DFT results

Crystal	Space group	Case	Method	Result	measured
AlGd (010)	Cmcm, No. 63	-	r²SCAN	E$_{ads}$(dissociated H$_{2}$, adjacent fragments, r2SCAN) -1.25 eV; H$_{2}$ adsorption energy ΔE$_{ads}$ in the molecular state from r2SCAN -0.18 eV	-
Zr$_{2}$Hf (110)	C2/m, No. 12	-	r²SCAN	surface formation energy 2.0 J m-2	-
PdScSb (001)	P4/nmm, No. 129	-	r2SCAN+rVV10	vacuum work function 3.4 eV	-
Rh$_{4}$La$_{3}$As$_{4}$ (001)	Pmmm, No. 47	-	RPBE	ΔE_H (RPBE) -0.07 eV; CH$_{3}$ adsorption energy (RPBE) 0.68 eV; H adsorption energy minus CH$_{3}$ adsorption energy (RPBE) -0.75 eV	-
ZnThTeO6	P312	-	r2SCAN+rVV10	formation energy from the elements -2.3 eV atom⁻¹	-
P-doped AlN	-	-	HSE06 with charge correction, and PBE+U band edges corrected to HSE06	trap energy measured from the top of the valence band 0.9310 eV	-
Mo$_{2}$W$_{7}$Ge	R$\bar{3}$m, No. 166	-	r²SCAN	net magnetization 0.0 μB per atom	-
CdI2-type magnesium dichloride	-	-	r2SCAN+rVV10	formation energy from the elements -2.2 eV atom⁻¹	MgCl2 (chloromagnesite, R-3m): formation enthalpy = -153.28 kcal/mol
KVO$_{3}$·H$_{2}$O	Pna2$_{1}$, No. 33	-	HSE	calculated electronic band gap 4.7 eV	-
LuOCl	P4/nmm	-	r2SCAN+rVV10	cell volume per atom 16 Å³ per atom	-
α-tantalum oxyphosphate	-	-	HSE	calculated direct band gap 5.98 eV	-
ScInF6	R-3, No. 148	gap: HSE06, wavelength: 589, thickness: 500	an independent-particle absorption spectrum (r2SCAN+rVV10, shifted to HSE06's gap)	calculated absorption onset relative to the band gap 0.18 eV; polarization-dependent absorption edge shift 0.09 eV; absorption coefficient at 589 nm 0.00 per μm; maximum theoretical power conversion efficiency (PCE) of a solar absorber layer 500 nm thick 0.0 %; Abbe coefficient 79.3	-
magnesium aluminum oxide spinel	Fd$\bar{3}$m, No. 227	-	a hybrid's calculation of manganese's light (HSE06 ΔSCF on r2SCAN+U's structure, scaled to measurement)	photon energy of the ²E_g → ⁴A_2g line of tetravalent manganese 1.89 eV	-
GeWO$_{4}$	P2$_{1}$3, No. 198	-	r²SCAN	net magnetization 0.0 μB per atom	-
zinc(II) oxide	F$\bar{4}$3m, No. 216	-	HSE	calculated direct band gap 2.40 eV	band gap = 3.27 eV (zinc blende)
InNaSe$_{2}$	R$\bar{3}$m, No. 166	As substitutional on Se (AsSe)	r2SCAN, against HSE06's band edges	dopant acceptor level above the valence band maximum 0.84 eV; deepest defect transition level, from the nearer of the VBM and CBM 0.84 eV	-